Task: estimate the r²SCAN result for the Cl_i defect in CaNbB4 [P6/mmm, No. 191].
Answer: single-atom chlorine binding energy in the host -5.56 eV, ΔV on adding one Cl atom 22.0 Å3 and change in the cell's net magnetic moment due to a single chlorine interstitial 0.00 μB

Task: estimate the r2SCAN+rVV10 result for NiRhAs6 [C2/m, No. 12].
Answer: mean atomic volume 18.5 Å³ per atom

Q: What does the study of adsorption in HSE06 (starting from r2SCAN's structures) give for the (001) surface of ZrGeO4 [I41/a] (slab: large)?
A: The adsorption energy E_ads of NH3 calculated with the HSE06 hybrid functional is -0.90 eV.

Q: What does r²SCAN give for the Hf4N3 (01-15) surface [R-3m, No. 166]?
A: The work function is 2.83 eV.

Measurements on InP (P63mc) find a band gap of 1.42 eV (nanostructure, 300 K, photoluminescence).
Task: estimate the HSE06 result for wurtzite InP [P63mc].
Answer: calculated smallest direct gap 1.42 eV

Task: estimate the r²SCAN result for the S_i defect in Nb3Al2C [P4_132, No. 213].
Answer: change in the cell's net magnetic moment due to a single sulfur interstitial 0.00 μB

Task: estimate the r2SCAN+U+rVV10 result for brannerite-type CoV2O6.
Answer: calculated smallest direct gap 2.30 eV

Task: estimate the HSE06 result for Nd2Ga2Te [R-3m, No. 166] (remark: 4f levels left out).
Answer: calculated band-gap energy 0.00 eV